Calculated properties

## Hf2IrSi2 (space group C2/m)
MACE-MPA-0 (machine-learned potential) results
volume: 16.5 Å³ per atom

## Ti4Mo3 (space group R-3m)
DFT-r2SCAN results
volume: 16.1 Å³ per atom

## Rb3Cs3Cd6AsP5 (space group P31m), -0.75% uniaxial strain along [1-100]
DFT-HSE06 results
volume: 32.0 Å³ per atom

## Al$_{7}$N$_{5}$P$_{2}$ (space group I$\bar{4}$m2, no. 119)
PET-MAD-S 1.6 (machine-learned potential) results
volume: 12.8 Å³ per atom

## MgPd$_{2}$Zr (space group P6$_{3}$/mmc, no. 194)
EAM (force field) results
remark: doubtful: it relaxed to a cell whose proportions differ from the given one's by over 8%
volume: 19.1 Å³ per atom

## LaOScTe$_{2}$ (space group P4/nmm, no. 129)
DFT-r2SCAN results
volume: 26.3 Å³ per atom

## HfIn$_{2}$Rh$_{4}$Si (space group P4/mmm, no. 123), +1% equibiaxial strain in (001)
DFT-r2SCAN results
volume: 15.7 Å³ per atom

## ordered Si$_{3.5}$Ge$_{0.5}$C$_{3}$ (space group R3m, no. 160)
r2SCAN+rVV10 results
volume: 12.1 Å³ per atom

## MgNi$_{2}$ (space group Fd$\bar{3}$m, no. 227)
WC results
volume: 12.8 Å³ per atom
experimental value: MgNi2 (P63/mmc): volume = 13.29 Å³/atom (diffraction)

## Cr$_{3}$CsK$_{2}$Te$_{6}$ (space group C2/m, no. 12), NM calculation
DFT-PBEsol results
volume: 25.9 Å³ per atom

## ordered Hf$_{0.5}$Zr$_{0.5}$Si (space group P4/mmm, no. 123), +3% [100] uniaxial strain
SCAN results
volume: 19.2 Å³ per atom

## C$_{3}$Ge$_{5}$ (space group P$\bar{4}$3m, no. 215)
PET-OMat-S (machine-learned potential) results
volume: 14.7 Å³ per atom

## Mg$_{2}$OSc$_{6}$ (space group Fm$\bar{3}$m, no. 225), -1.2% equibiaxial strain in (001)
BEEF-vdW results
volume: 20.7 Å³ per atom

## NiO$_{6}$Sc$_{2}$V (space group R3, no. 146)
MACE-MPA-0 (machine-learned potential) results
volume: 11.1 Å³ per atom

## C$_{2}$P$_{2}$Ti$_{3}$V (space group P$\bar{3}$m1, no. 164)
DFT-HSE06 results
volume: 11.9 Å³ per atom

## TiAl2 (space group I41/amd)
DFT-PBEsol results
volume: 15.6 Å³ per atom
experimental value: TiAl2 (Cmmm): volume = 16.09 Å³/atom (diffraction)

## O$_{8}$Pb$_{2}$Zr$_{3}$ (space group C2/m, no. 12), +1.5% equibiaxial strain in (010)
DFT-PBEsol results
volume: 15.9 Å³ per atom

## C$_{2}$CaCoOs (space group I$\bar{4}$m2, no. 119)
DFT (LDA) results
volume: 12.5 Å³ per atom

## CdN$_{2}$Zr (space group I4$_{1}$/amd, no. 141)
DFT-HSE06 results
volume: 12.9 Å³ per atom

## ordered ZrS$_{1.2}$Te$_{0.8}$ (space group P3m1, no. 156)
rev-vdW-DF2 results
volume: 25.5 Å³ per atom

## CaTiGe2O7 (space group C2), +1% biaxial strain in the (001) plane
MACE-MPA-0 (machine-learned potential) results
volume: 12.9 Å³ per atom

## C$_{2}$H$_{12}$B$_{2}$N$_{2}$ (space group P2$_{1}$/c, no. 14), pressure: 2 GPa
r2SCAN+D3(BJ) results
volume: 6.5 Å³ per atom
experimental value: C2H12B2N2 (P21/c) at ambient pressure: volume = 7.55 Å³/atom (100 K, diffraction)

## IrPTe (space group Pmn2$_{1}$, no. 31)
MACE-MPA-0 (machine-learned potential) results
volume: 19.7 Å³ per atom

## BeHg$_{3}$S$_{4}$ (space group I$\bar{4}$2m, no. 121)
DFT-PBEsol results
volume: 22.0 Å³ per atom